Simulation summary

Experimentally, unstrained Ni2SiO4 (Fd-3m) has a volume of 9.30 Å³/atom (296 K, diffraction). gamma-Ni₂SiO₄ (ε_biax = +1.5% in the (111) plane) was studied in rigid-ion Morse (force field), where its average volume per atom equals 9.7 A^3/atom.

Within LDA, hexagonal Ti₄PN₂S (P6̄m2, No. 187) is found to have an average volume per atom of 11.5 A^3/atom.

Within r2SCAN, hexagonal ScCdGa (P6̄m2, No. 187) is found to have an average volume per atom of 19.6 A^3/atom.

TeSe2 (R-3m) was studied in HSE06+D3, where its average volume per atom equals 28.2 A^3/atom.

rhombohedral InAl₄NAs₄ (R3m, No. 160) was studied in LDA, where its average volume per atom equals 20.8 A^3/atom.

tetragonal Ba₂SrLa₃Ca₆ (I4mm, No. 107) (ε_biax = +3% in the (110) plane) was studied in vdW-DF3-opt1, where its average volume per atom equals 43.0 A^3/atom.

Within PBEsol, chalcopyrite CuBSe2 (I-42d) (-1.5% biaxial strain in the (100) plane) is found to have an average volume per atom of 16.3 A^3/atom.

cubic ZrAuAl (F4̄3m, No. 216) (ε_biax = +2% in the (001) plane) was studied in PBEsol, where its average volume per atom equals 20.7 A^3/atom.

monoclinic MgCu₂SiSeTe₃ (Cm, No. 8) was studied in HSE06, where its average volume per atom equals 26.5 A^3/atom.

orthorhombic Si₂GeSn (Fmm2, No. 42) (P = 2 GPa) was studied in r2SCAN, where its average volume per atom equals 24.7 A^3/atom.

Within HSE06+D3(BJ), AlZn3GaSe6 (R3m) is found to have an average volume per atom of 21.9 A^3/atom.

Within LDA, monoclinic K₆Hg₃O (C2/m, No. 12) is found to have an average volume per atom of 33.2 A^3/atom.

Within PET-OMat-S (machine-learned potential), cubic ZrAuCu₄ (F4̄3m, No. 216) is found to have an average volume per atom of 14.1 A^3/atom.

monoclinic Rb₂I₂BrCl (Cm, No. 8) (1/1 superlattice) was studied in MACE-MPA-0 (machine-learned potential), where its average volume per atom equals 47.3 A^3/atom.

hexagonal CrAs₂ (P6₃/mmc, No. 194) was studied in HSE06, where its average volume per atom equals 16.6 A^3/atom.

MgZn5O6 (P-3m1) (at 3 GPa) was studied in r2SCAN+D3(BJ)-ATM, where its average volume per atom equals 9.4 A^3/atom.